When CaGeF6 (space group Fm-3m, No. 225) is calculated with PBEsol, the total (electronic + ionic) dielectric constant is 4.9. When CdCN2 (space group R-3m, No. 166) (sheared by +1.2% between the [11-20] and [1-100] axes) is calculated with r2SCAN+D3(BJ), the E_strain is 0.179 meV/atom and the tangential stress is 0.366 GPa. When K2AlH5 (space group P4/mmm) is calculated with PBEsol, the Debye temperature ΘD from the average sound velocity is 432.6 K. We ran r2SCAN+D3(BJ) on 1T-SnSe2 (space group P-3m1, No. 164) and found that its length of lattice vector a is 3.825 Å, its c-axis lattice parameter is 6.228 Å, its mass density is 5.823 g/cm³, its average distance from each atom to its closest neighbor is 2.711 Å, its smallest first-neighbour distance of selenium is 2.711 Å and its maximum first-shell Se–neighbour separation r_max is 2.711 Å. Experiment gives it a = 3.811, c = 6.137 Å (powder X-ray diffraction) and a density of 6.01 g/cm³ (trigonal). When SnGe2SiO8 (space group P-4, No. 81) is calculated with r2SCAN (remark: doubtful), the hole conductivity effective mass (directional harmonic mean) is 4.544 mₑ. We ran PBEsol on Y2S3 (space group R-3, No. 148) (keeping the Sc2S3 lattice) and found that its total (electronic + ionic) dielectric constant is 15.5. When K3VO4 (space group I-42m, No. 121) ((001) biaxial strain, ε = -2%) is calculated with HSE06, the calculated energy band gap is 5.21 eV. We ran GFN1-xTB (tight binding) on Ti3NbCN3 (space group R3m, No. 160) and found that its atomic volume is 8.8 A^3/atom. We ran r2SCAN on Pt3Cu2 (space group R-3m, No. 166) (at 8 gigapascals) and found that its calculated energy band gap is 0.00 eV. We ran PBEsol on Mg2AgInSe4 (space group I-42m, No. 121) and found that its E_form is -0.79 eV per atom. When Hg2Zn4SeTe5 (space group P3m1) is calculated with SOGGA, the lowest q = 0 optical phonon frequency ν_opt (minus sign if imaginary) is 18.20 cm⁻¹. We ran PET-OMat-S (machine-learned potential) on Mg2HgN2 (space group I4/mmm, No. 139) and found that its E_form is -0.28 eV per atom.